DFT results

crystal, space group, case, measured, method, remark, result
YHfIr2Al, I-4m2, -, -, GGA-PBEsol, -, bulk elastic modulus 150 GPa
Na2ZrF6, P-62m, -, -, GGA-PBEsol, doubtful, harmonic average of the effective mass of holes over crystal directions 5.302 m_0
H4FeO2Br2, C2/m, -, -, r2SCAN meta-GGA, "doubtful: the run may have ended in a false, metastable or unconverged electronic or spin state", harmonic average of the effective mass of holes over crystal directions 4.506 m_0
L11 CuNi, R-3m, -, -, LDA (VWN), doubtful, net magnetic moment μ 0.00 μ_B/atom
SrAuZnSi2, I-4m2, -, -, r2SCAN meta-GGA, -, computed E_gap 0.00 eV
Cs3TaSeTe3, R3m, -, -, DFT-LDA, -, V/N 41.8 Å³/atom
beta-Ge3N4, P63/m, -, "a = 8.038, c = 3.074 Å (powder); Ge3N4 (hexagonal): density = 5.25 g/cm³ (powder, 298 K)", r2SCAN meta-GGA, -, a 8.044 angstrom; lattice parameter c 3.080 angstrom; density 5.271 g/cm³; average nearest-neighbor distance ⟨dNN⟩ 1.834 angstrom; shortest N–neighbor distance in the first coordination shell 1.832 angstrom; distance from nitrogen to the furthest atom in its first coordination sphere 1.844 angstrom
Al6As5Sb, P-4m2, -, -, GGA-PBEsol, -, VRH shear modulus G 37.16 GPa; polycrystalline Young's modulus (Hill) 94.41 GPa; elastic stiffness coefficient c11 125.8 GPa; elastic stiffness coefficient c12 28.54 GPa; elastic stiffness coefficient c13 51.64 GPa
IrBa2O4, I4/mmm, (110) in-plane biaxial strain of -0.5%, -, GGA-PBEsol, -, lowest zone-centre optic mode frequency (negative when imaginary) 94.63 cm-1
InAgGeO4, I-4, -, -, r2SCAN meta-GGA, doubtful, harmonic average of the effective mass of holes over crystal directions 3.479 m_0
AlGaAsSb, R3m, -, -, GGA-PBEsol, -, elastic stiffness coefficient c44 29.79 GPa; Voigt-Reuss-Hill Poisson ratio ν_VRH 0.267; empirical-model Hv 4.901 GPa; longitudinal wave speed cL in a polycrystal 4.658 km s⁻¹; vt (polycrystal) 2.626 km s⁻¹; θD from the mean sound velocity 294.0 K
PtMn3, Pm-3m, -, -, GGA-PBEsol, -, V/N 11.6 Å³/atom
Al3PtMoTi, Amm2, -, -, r2SCAN meta-GGA, -, density of states within about 0.2 eV of the Fermi energy 0.285 states/eV per atom
CdAsP, C2, -, -, HSE06 hybrid DFT, -, computed E_gap 1.19 eV
BiCa2IO6, R3, -, -, GGA-PBEsol, -, harmonic average of the effective mass of holes over crystal directions 0.320 m_0; VRH shear modulus G 31.03 GPa; polycrystalline Young's modulus (Hill) 82.06 GPa; elastic stiffness coefficient c11 144.8 GPa; elastic stiffness coefficient c12 70.72 GPa
Ga4AlN3Sb2, R3m, -, -, DFT-LDA, -, V/N 16.0 Å³/atom
Cu4ZnNb, F-43m, -, -, MS1, -, density of states within about 0.2 eV of the Fermi energy 0.760 states/eV per atom
Ag3Pd, Pm-3m, -, -, r2SCAN meta-GGA, -, a 4.049 angstrom; density 10.76 g/cm³; average nearest-neighbor distance ⟨dNN⟩ 2.863 angstrom
CdMg3O4, Cmmm, at p = 15 GPa, -, r2SCAN meta-GGA, -, a 6.032 angstrom; lattice constant b 8.491 angstrom; lattice parameter c 2.987 angstrom; density 5.412 g/cm³; average nearest-neighbor distance ⟨dNN⟩ 2.073 angstrom; shortest Cd–neighbor distance in the first coordination shell 2.217 angstrom
MnRhCoSi, F-43m, -, -, GGA-PBEsol, -, ΔHf -0.48 eV/atom
Ga2Al4P3As3, P-4m2, -, -, PET-MAD-S 1.6+D3(BJ) (machine-learned potential), -, ΔHf -0.59 eV/atom
BeCaSbH, P3m1, -, -, TASK, -, conduction-band effective mass 0.43 m_0
CH4, I-43m, -, -, HSE06+D3, -, density 0.568 g/cm³; average nearest-neighbor distance ⟨dNN⟩ 1.089 angstrom; mean bond length between the C site and its 4 nearest neighbours 1.089 angstrom
Al3BP3As, Pmm2, -0.75% biaxial strain in the (001) plane, -, GGA-PBEsol, -, lowest zone-centre optic mode frequency (negative when imaginary) 82.79 cm-1
CaSr2BaS4, P2/m, -, -, optB88-vdW, doubtful, conduction-band effective mass 0.41 m_0
GaAlB2Sb3As, Pm, -, -, GGA-PBEsol, -, longitudinal wave speed cL in a polycrystal 5.079 km s⁻¹; vt (polycrystal) 2.986 km s⁻¹; θD from the mean sound velocity 353.7 K
Cu5Ag, P4/mmm, at p = 20 GPa, -, HSE06 hybrid DFT, without LO-TO splitting, top zone-centre optical mode 286 cm-1
GaAlPBi, Pmm2, -, -, r2SCAN meta-GGA, -, VRH shear modulus G 35.95 GPa; polycrystalline Young's modulus (Hill) 90.18 GPa; Voigt-Reuss-Hill Poisson ratio ν_VRH 0.254; longitudinal wave speed cL in a polycrystal 4.473 km s⁻¹; vt (polycrystal) 2.567 km s⁻¹; θD from the mean sound velocity 288.0 K
LaNa2AgI6, R3, cell parameters taken from KNa2LaI6, -, DD-RSH-CAM, -, computed E_gap 5.43 eV
ZnMg2SSe2, Imm2, -, -, HISS+SOC, -, computed Eg^dir 3.701 eV
chalcopyrite-type CuPN2, -, uniaxial strain ∥ [001]: +2.4%, -, GGA-PBEsol, -, computed E_gap 1.88 eV
BaIn2O4, Fd-3m, at 4.5 GPa, "BaIn2O4 (monoclinic, P21/c) at ambient pressure: band gap = 2.8 eV (powder, diffuse reflectance)", GGA-PBEsol, -, computed Eg^dir 2.042 eV